B2 CoFe [Pm-3m] was studied in GGA-PBEsol, where its volume per atom equals 11 Å³/atom. In the lab, it shows a volume of 11.66 Å³/atom (diffraction).
WAg [Pm-3m] was studied in GGA-PBE, where its volume per atom equals 17 Å³/atom.
ordered Sn0.5Ge0.5Te [Cm] (+2.25% biaxial strain in the (001) plane, other dimensions held) was studied in GGA-PBE, where its calculated band gap equals 0.5 eV.
Within PET-OMat-S (machine-learned potential), ordered InSe0.75S0.25 [Pm-3m] (+1.5% uniaxial strain along [111]) is found to have a volume per atom of 25 Å³/atom.
Within SevenNet-0 (machine-learned potential), CdMn3Te4 [R3m] (+0.8% biaxial strain in the (0001) plane) is found to have an E(ε) − E(0) of 0.628 meV/atom and an average in-plane normal stress (+ tensile, − compressive) of 0.386 GPa.
Within rev-vdW-DF2, ordered SnTe0.5S0.5 [P4/mmm] is found to have a bulk modulus K of 44 GPa.
Within PBE+D4, a sheet of AlPN2 (-0.8% biaxial strain in its plane) is found to have a CBM effective mass of 0.33 m0.
Within PET-OMat-S (machine-learned potential), Ti4FeS8 [F-43m] is found to have an elastic constant C11 of 50.97 GPa, an elastic constant C12 of 63.31 GPa and an elastic constant C44 of -30.35 GPa.